When ordered Hf$_{0.2}$Zr$_{0.8}$O$_2$ (space group I4/m, No. 87) (+1% equibiaxial strain in (100)) is calculated with DFT (PBE) (remark: without LO-TO splitting), the highest zone-center phonon is 630 cm-1.
When NbSn$_2$S$_6$ (space group P$\bar{3}$m1, No. 164) is calculated with DFT-LDA (remark: without LO-TO splitting), the highest zone-center phonon is 376 cm-1.
Experiment gives InN (F-43m) a highest zone-centre phonon of 457 cm⁻¹ (film, Raman scattering). When rock-salt InN (space group Fm$\bar{3}$m, No. 225) (in the unit cell of ScN) is calculated with DFT-LDA (remark: without LO-TO splitting), the highest zone-center phonon is 418 cm-1.
When ZnSnN$_2$ (space group R3m, No. 160) is calculated with PET-OMAD-S+D3(BJ) (machine-learned potential) (remark: without LO-TO splitting), the highest zone-center phonon is 642 cm-1.